First-principles data

Task: estimate the r2SCAN+rVV10 with HSE06 band edges result for the point defect V$_\text{P}$ in In1 P1 (remark: further charges may be stable).
Answer: full width at half maximum of the emission band at 300 K for hole capture at charge -1 0.34 eV

Q: What does r2SCAN meta-GGA give for the (O$_\text{i}$ + V$_\text{Si}$) complex in zinc blende Si$_{0.5}$Ge$_{0.5}$ (atomically ordered alloy) (remark: v_Si–O_i(0) can rearrange into a lower defect)?
A: The binding energy of the complex for (V$_\text{Si}$–O$_\text{i}$)[0] formed from V$_\text{Si}$[0] + O$_\text{i}$[0] (positive means attraction) is 1.12 eV.

Task: estimate the r2SCAN with HSE06 band edges result for the point defect S$_\text{O}$ in Rh2O3(II)-type Ga$_{2}$O$_{3}$ (on the 8d position, fractional coordinates 0.15, 0.39, 0.4) (remark: further charges may be stable).
Answer: (+2/+4) level relative to the valence band maximum 1.47 eV, (+2/+4) level's depth below the conduction band minimum 2.82 eV, (0/+2) level relative to the valence band maximum 1.82 eV and (0/+2) level's depth below the conduction band minimum 2.48 eV

Task: estimate the r2SCAN on a learned potential's paths result for migration of the Al interstitial in Al20 Cr2 Yb1 in Fd$\bar{3}$m (path: the easiest that leads in all three directions).
Answer: activation energy for migration in all three dimensions 0.20 eV

Q: What does r2SCAN+rVV10 give for a (10$\bar{1}$19)-oriented Sb16 Te3 surface in R$\bar{3}$m (terminated by Sb16 Te3 over Sb16 Te3)?
A: The γ$_{surf}$ is 0.5 J/m^2.

Task: estimate the r2SCAN+rVV10 with HSE06 band edges result for the point defect Cl$_\text{Te}$ in Cd1 Te1 (under the most favorable growth conditions for the defect) (remark: further charges may be stable).
Answer: E$_{form}$ at the VBM (q = +1) -0.27 eV and E$_{form}$ at the VBM (q = 0) 1.29 eV

Q: What does r2SCAN meta-GGA give for a random solid solution of Ti$_{2.5}$V$_{2.5}$Se$_{4}$ in I4/m?
A: The atomic volume is 19 Å3/atom.

Task: estimate the r2SCAN meta-GGA result for a (10$\bar{1}$2)-oriented Ba1 Tl2 surface in P6$_{3}$/mmc (terminated by Tl over Tl and 2 Ba).
Answer: azimuthally averaged tensile surface stress 0.4 N/m

Task: estimate the r2SCAN meta-GGA result for a (10$\bar{1}$0)-oriented alpha-Tl surface (terminated by Tl over Tl).
Answer: work function 3.7 eV
Measurements on Tl (P63/mmc) find a work function of 3.84 eV (compiled value for the polycrystalline element).

Q: What does r2SCAN with HSE06 band edges give for the point defect V$_\text{Y}$ in O4 Y2 Zn1 in C2/m (Wyckoff 4i, x = 0.11, y = 0, z = 0.45, growth conditions giving the defect its lowest formation energy)?
A: The defect formation energy at mid-gap is 2.47 eV.

Q: What does HSE06 hybrid DFT give for a (110)-oriented Bi1 Cr1 F1 O4 surface in C2/m (terminated by a half layer of O over a half layer of O and Cr, from the bulk band edges)?
A: The conduction band minimum below the vacuum level is 5.7 eV.

Q: What does r2SCAN meta-GGA give for a (110)-oriented B4 Ni5 Pr2 surface in C2/m (terminated by B over Ni)?
A: The azimuthally averaged tensile surface stress is 2.2 N/m.

Q: What does r2SCAN meta-GGA give for the neutral point defect V$_\text{Yb}$ in Mn2 Si2 Yb1 in I4/mmm (μ_Yb at the Yb-rich limit)?
A: The formation energy of the unrelaxed defect is 3.89 eV and the change in net magnetisation is 0.0 Bohr magnetons.

Q: What does r2SCAN meta-GGA give for vacancy-assisted diffusion of substitutional Ag on Ti sites in Ti in P6$_{3}$/mmc (hcp)?
A: The migration energy for two-dimensional diffusion in the (0 0 1) plane is 0.78 eV, the maximum saddle-point energy of jumps in which the solute moves is 0.78 eV, the upper bound on the 3D migration barrier is 0.95 eV, the diffusional activation energy is 2.97 eV, the vacancy formation energy (E$_{vf}$) is 2.34 eV and the E$_{b}$ (solute–vacancy, positive = attractive) is 0.15 eV.
In the lab, Ti (β, Im-3m) shows an activation energy of diffusion of 1.8647 eV (for Ag, above about 1200 C, radioactive tracer).

Task: estimate the r2SCAN with HSE06 band edges result for Nd on Ca's site in Li2CaGeO4 in I-42m (remark: 4f levels left out).
Answer: (-1/+1) level relative to the valence band maximum 5.24 eV and (-1/+1) level's depth below the conduction band minimum 0.94 eV

Task: estimate the r2SCAN with HSE06 band edges result for the point defect Sn$_\text{In}$ in In1 Nb1 O4 in P2/c (under the most favorable growth conditions for the defect).
Answer: defect formation energy at mid-gap -0.98 eV